Computed values

r²SCAN predicts that P replacing Sb (3-fold site) in BaSb3 [C2/m, No. 12] (site fraction 1/24) has a length of lattice vector a of 10.91 Å, a unit-cell edge length b of 8.610 Å, a lattice parameter c of 6.539 Å, an average nearest-neighbor distance at the 3-coordinate dopant site of 2.574 Å and a volumetric strain based on volume per atom of -1.075 %.
r²SCAN predicts that W3Nb4 [Cm, No. 8] has a DOS within ~0.2 eV of EF of 0.748 states/eV per atom.
r²SCAN gives As replacing Sn in SnCuCa [Pnma, No. 62] (site fraction 1/8) a DOS within ~0.4 eV of EF of 0.383 states/eV per atom.
r²SCAN predicts that Sr4Ba3(101) [I4/mmm, No. 139] (thickness t = 4.7 Å) has a work function Φ of 2.47 eV.
SevenNet-l3i5+D3(BJ) (machine-learned potential) gives ordered Cd0.625Hg0.375O [P1, No. 1] a formation energy per atom of -0.79 eV/atom.
MACE-MPA-0 (machine-learned potential) predicts that Al3Ru4Mo(100) [I4/mmm, No. 139] (thickness t = 4.2 Å) has an E_surf of 2.32 J m-2.
GW (G0W0@r2SCAN) gives ZnKSb(11-20) [P-6m2, No. 187] (thickness t = 6.7 Å) a calculated VBM–CBM gap of 2.29 eV.
DFT-LDA gives Ti replacing Cu in chalcopyrite CuBS2 (doped with 10% titanium) a calculated width of the largest electronic gap close to EF of 1.236 eV and a calculated energy gap between occupied and unoccupied states of 0.000 eV. Experiment gives CuBS2 (I-42d) an optical gap of 3.61 eV (at an unstated temperature, by diffuse reflectance, on a powder).
r²SCAN predicts that ordered In0.5Al0.5Ag3 [P4/mmm, No. 123] (remark: doubtful: two programs disagree under PBEsol) has a refractive index n (λ = 193 nm) of 1.093.
optB86b-vdW gives a neutral Mg antisite on the Nb site (site 2 of 2) in Nb2ZrMgO8 [C2, No. 5] (24-atom host supercell) a net spin magnetisation per cell of 3 μ_B and a largest local spin magnetic moment μ_spin of 0.577 μ_B.
r²SCAN gives Ni3RhSr2Sb4 [C222, No. 21] a lattice parameter c of 10.21 Å.
HSE gives orthorhombic NiSe2(001) (thickness t = 5.4 Å) a calculated VBM–CBM gap of 0.00 eV.